Calculated properties

* Zr2CS MAX phase, under biaxial strain of -1.5% in the (10-10) plane: DFT (PBEsol) mean atomic volume 14.7 A^3/atom; vs experiment: unstrained Zr2CS (P63/mmc): volume = 15.12 Å³/atom (diffraction)
* MgZn2Se3 (I-4m2), -1% biaxial strain in the (001) plane: r2SCAN meta-GGA mean atomic volume 23.7 A^3/atom
* Ba3 Lu2 O7 (I4/mmm), under 3 GPa pressure: HSE06 hybrid DFT mean atomic volume 16.4 A^3/atom
* PtZn2In (I-4m2): r2SCAN meta-GGA mean atomic volume 15.9 A^3/atom
* Br2 Cl4 Fr2 Na1 Sc1 (I4/mmm): PET-MAD-S 1.6 (machine-learned potential) mean atomic volume 31.4 A^3/atom
* Al4 As1 N1 P2 (Pmm2), uniaxial [001] strain of +0.5%: GFN1-xTB (tight binding) mean atomic volume 18.9 A^3/atom
* Nb4Ir (I4/m): HISS mean atomic volume 16.9 A^3/atom
* Hg2 Te3 Zn1 (I2_12_12_1): PET-OMat-S (machine-learned potential) mean atomic volume 30.6 A^3/atom
* NaBaAgHfSe4 (I-4): r2SCAN meta-GGA mean atomic volume 29.3 A^3/atom
* Hf1 In1 Ni1 Pt1 (F-43m): DFT (PBEsol) mean atomic volume 16.3 A^3/atom
* Ag2 Co3 Ni3 (P3m1): r²SCAN+rVV10 mean atomic volume 12.2 A^3/atom
* 3R-MoSe2 (R3m), +1.2% biaxial strain in the (0001) plane: CHGNet 0.3.0+D3(BJ) (machine-learned potential) mean atomic volume 20.0 A^3/atom